DFT results

ordered W0.5Mo0.5S2 in P-6m2, under 0.5 GPa / GFN1-xTB (tight binding) (remark: without LO-TO splitting) / highest-frequency Γ mode without LO–TO splitting: 447 cm⁻¹
tungsten monophosphide (WP) in P-6m2, under 2.5 GPa / DFT (PBE) / atomic volume: 14.5 A^3/atom [measured: WP (Pnma) at ambient pressure: volume = 14.39 Å³/atom (diffraction)]
SnSi2Ge3 in Imm2, -3% axial strain in the [010] direction / GW (G0W0 from PBEsol) / calculated band gap: 0.55 eV
GdCr2Ge2 in I4/mmm / DFT (PBEsol) / calculated band gap: 0.00 eV
Ce2NAs in P3m1, fixed Y2NAs cell / DFT (PBEsol) / magnetic moment: 0.50 μB per atom
gallium monosulfide (GaS), two-dimensional crystal / DFT (PBEsol) / ionization potential (IP): 6.31 eV
CsCu3O2 in P-3m1 / PBE+U / atomic volume: 22.3 A^3/atom [measured: volume = 21.65 Å³/atom (diffraction)]
ordered CdS0.5Se0.5 in R3m / Stillinger-Weber (force field) / atomic volume: 26.2 A^3/atom
TiSSe, two-dimensional crystal, fixed SnSSe cell / rSCAN (remark: doubtful) / E_vac − E_CBM: 5.49 eV
titanium(IV) telluride (TiTe2), two-dimensional crystal / DFT (PBEsol) / electron work function: 4.87 eV
ZnCoNiO4 in Imma / PET-OMat-S (machine-learned potential) / softest optical mode frequency at q = 0 (negative if unstable): -128.2 cm⁻¹
PdAu in R-3m, +0.5% (0001) biaxial strain / EAM (force field) / atomic volume: 15.9 A^3/atom